* Rb$_{3}$V$_{5}$O$_{14}$ (P31m): DFT (r2SCAN) magnetization M 0.00 μB/atom
* Li$_{3}$AlAs$_{2}$ (Ibam): DFT (r2SCAN) formation energy from the elements -0.76 eV atom⁻¹
* NaMg$_{4}$AlP$_{4}$ (C2/m), gap: HSE06, wavelength: 450, thickness: 500: r2SCAN with independent particles and HSE06's gap spread in the absorption edge across light polarizations 0.65 eV, optical absorption coefficient α at 450 nm 4.26 per μm, maximum theoretical power conversion efficiency (PCE) of a solar absorber layer 500 nm thick 19.4 %, IPA optical dielectric constant 7.67
* Cs2SnSe3 (C2/m): r2SCAN+rVV10 atomic volume 39.3 Å³ per atom; vs experimental value: volume 41.20 Å³/atom (diffraction)